Simulation summary

- Cd3 Pb1 Se1 Te3 (No. 25), -0.5% biaxial strain parallel to (001): PET-OMat-S (machine-learned potential) volume 37.4 Å3/atom
- Fe1 Nb3 (No. 123): r²SCAN volume 16.4 Å3/atom
- Co1 O8 Sr4 Ti1 (No. 65), under an applied pressure of 8 GPa: r²SCAN (remark: doubtful: the cells may be in different spin or electronic states, so their differences needn't come from the stated change) volume 12.4 Å3/atom
- BaCo2Si (P63/mmc), -2.4% biaxial strain in the (0001) plane: GGA-PBEsol volume 18.6 Å3/atom
- Al1 Ni2 Pt1 Sc4 (No. 166): HSE12s volume 17.4 Å3/atom
- galena (lead sulfide), +0.5% biaxial strain parallel to (110): GGA-PBEsol volume 25.8 Å3/atom; vs lab value: unstrained PbS (Fm-3m): volume 25.98 Å³/atom (200 K, diffraction)
- P2 Pb1 Si1 (No. 156), -3% biaxial strain parallel to (0001): rev-vdW-DF2 volume 24.8 Å3/atom
- Cl6 Cs1 Mn1 Y1 (No. 163): PET-OMat-S (machine-learned potential) volume 34.9 Å3/atom
- Pd1 Y8 (No. 189): GGA-PBEsol volume 28.6 Å3/atom
- Ag1 Mn2 Se4 Sn1 (No. 121): MACE-MPA-0 (machine-learned potential) volume 27.9 Å3/atom
- Au2 In2 Sb1 (No. 164): PET-OMAD-S (machine-learned potential) volume 23.4 Å3/atom
- Cd1 F3 Na1 (No. 161): B3PW91 volume 14.8 Å3/atom
- Ca1 Mg4 O6 Sr1 (No. 12), +1% biaxial strain parallel to (001): HSE volume 12.0 Å3/atom
- TiNbO4 (I-4m2): SevenNet-l3i5 (machine-learned potential) volume 12.7 Å3/atom
- As5 B1 Ga3 In1 (No. 160), under an applied pressure of 8 GPa: GGA-PBEsol volume 20.0 Å3/atom
- Al1 Co4 Ga1 Ti2 (No. 123): GGA-PBEsol volume 11.9 Å3/atom
- Ga3 In2 P5 (No. 44), -0.8% biaxial strain parallel to (100): r²SCAN volume 22.1 Å3/atom
- cupric oxide (No. 131), +2.25% biaxial strain parallel to (110): optB86b-vdW volume 11.0 Å3/atom; vs lab value: unstrained CuO (C2/c): volume 10.11 Å³/atom (diffraction)
- Ta5 W2 (No. 12): EAM (force field) volume 17.3 Å3/atom
- Ag1 Cu4 Ru2 (No. 160), +1.5% biaxial strain parallel to (0001): r²SCAN volume 13.3 Å3/atom
- Ir1 Pt1 Si2 Sr2 (No. 115): PET-OMat-S (machine-learned potential) volume 24.5 Å3/atom
- Co4 Sb3 Sc8 Sn1 (No. 8): r²SCAN volume 19.2 Å3/atom
- C18H10S2 (No. 14): HSE06+D3(BJ) volume 10.3 Å3/atom; vs lab value: volume 10.55 Å³/atom (120 K, diffraction)
- InGaB2P4 (P1): GGA-PBEsol volume 16.5 Å3/atom
- C4H9Cl2F3O3PSSb (P21/c): r²SCAN+D3(BJ) volume 13.3 Å3/atom; vs lab value: volume 13.84 Å³/atom (193 K, diffraction)
- Pd1 Si3 Zr3 (No. 12): r²SCAN volume 17.3 Å3/atom
- Fe1 O6 Sc2 Sr1 (No. 148): GGA-PBEsol volume 12.3 Å3/atom
- Ag1 As1 F4 (No. 31): GGA-PBEsol volume 12.8 Å3/atom
- Cr5 Cu1 Se8 (No. 216): r²SCAN volume 20.6 Å3/atom
- niobium pentachloride (No. 194): MACE-MPA-0+D3(BJ) (machine-learned potential) volume 32.4 Å3/atom; vs lab value: NbCl5 (C2/m): volume 26.88 Å³/atom (diffraction)
- Ge3 Pb1 (No. 115): mBEEF volume 27.1 Å3/atom
- As1 P3 Sc8 Te4 (No. 166): HSE volume 21.9 Å3/atom